When Sn5SiGe6 (space group P3m1) is calculated with rev-vdW-DF2, the bulk modulus is 45 GPa.

When zinc replacing aluminum (ZnAl) in B2 AlCo (space group Pm-3m) (x_Zn = 25%) is calculated with AM05, the density of states within about 0.4 eV of the Fermi level is 0.530 states/eV per atom.

When MoCr2Si (space group Ama2) is calculated with PBE, the volume is 12.7 Å³/atom.

When the (11-20) surface of ScB2 (P6/mmm) is measured, the work function is 5 eV (single crystal, (11-20) face, synchrotron X-ray photoemission). We ran PBE on the (11-20) surface of AlB2-type ScB2 (space group P6/mmm) (7.8 Å film) and found that its work function is 3.71 eV.

When CoPtO2 delafossite is calculated with PBEsol (remark: doubtful), the density of states within about 0.4 eV of the Fermi level is 0.275 states/eV per atom.

We ran RPBE on PdPtGeSi (space group P21/m) (remark: doubtful: it includes the strain energy of another functional's geometry) and found that its formation energy is -0.51 eV/atom.

We ran PBEsol on an ordered Mo0.75W0.25Si2(010) slab (space group Immm) (thickness t = 11.7 Å) and found that its density of states within about 0.2 eV of the Fermi level is 0.372 states/eV per atom.

When a neutral nitrogen vacancy (VN) in rock salt HfN (32-atom host supercell, Hf-rich regime) is calculated with PET-MAD-S 1.6 (machine-learned potential), the formation energy is -0.56 eV.

We ran PBEsol on a neutral indium-on-antimony antisite (InSb) (site 1 of 2) in In4PAsSb2 (space group R3m) (supercell size: 32 atoms, reference: pure elements) and found that its formation energy is 0.96 eV.

Experimentally, bulk Ni (Fm-3m) has a band gap of 0 eV (a metal, no gap). We ran rSCAN on the (001) surface of Ni (space group Fm-3m) (10.4 Å film) and found that its calculated band gap is 0.00 eV.

We ran PBEsol+D4 on the (110) surface of ZnCdO2 (space group P4/mmm) (11.5 Å film) and found that its work function is 4.67 eV.

When a neutral silicon vacancy (VSi) (site 3 of 3) in ordered Ge0.625Si0.375 (space group P3m1) (32-atom host supercell, Ge-rich regime) is calculated with PBEsol, the formation energy is 2.35 eV.

We ran PBE on the (110) surface of ZrNF (space group F-43m) (5.5 Å film) and found that its ionization energy is 4.87 eV.

We ran PBE+D3(BJ) on aluminum replacing silicon (AlSi) (site 4 of 5) in SnSi5C6 (space group P3m1) (1 out of 15) and found that its calculated widest gap near the Fermi level is 0.937 eV and its calculated gap between filled and empty levels is 0.000 eV.

We ran PET-MAD-S 1.6 (machine-learned potential) on NbTiSi4 (space group Amm2) and found that its volume is 14.4 Å³/atom.

When iodine replacing sulfur (IS) in a sheet of InS (1 out of 18) is calculated with PBEsol (remark: doubtful), the work function is 4.23 eV.

We ran r²SCAN+D3(BJ) on an ultrathin sheet of BiAgAsCl (space group R3m) (1 ML) (remark: doubtful) and found that its electron affinity is 3.48 eV.

We ran r²SCAN on H4CdZnO4 (space group P2/m) (remark: doubtful: it includes the strain energy of another functional's geometry) and found that its formation energy is -1.20 eV/atom.

When a neutral bromine self-interstitial (Br_{i}) in ordered Hf0.5Zr0.5Br4 (space group P2) (periodic cell with 30 atoms) is calculated with AM05, the net spin moment of the cell is 1 μB and the largest spin moment on one atom is 0.333 μB.

We ran PBEsol on CuCo (space group P63/mmc) and found that its bulk modulus is 189 GPa.

We ran PBEsol on Ni2Rh3Ru (space group C2/m) and found that its mean distance from Rh to its 12 nearest neighbours is 2.613 Å.

When an ultrathin sheet of Ga5InTe6 (space group Cm) (1 ML) is calculated with PBE+D3(BJ), the electron affinity is 3.59 eV.

We ran HSE06 on a Ga2Cs2Br3Cl3(110) slab (space group Fmm2) (thickness t = 7.5 Å) and found that its ionization energy is 6.20 eV.

We ran PBEsol on a Ti2ZrHf3N6(100) slab (space group C2/m) (thickness t = 9.4 Å) and found that its surface energy is 2.97 J/m2.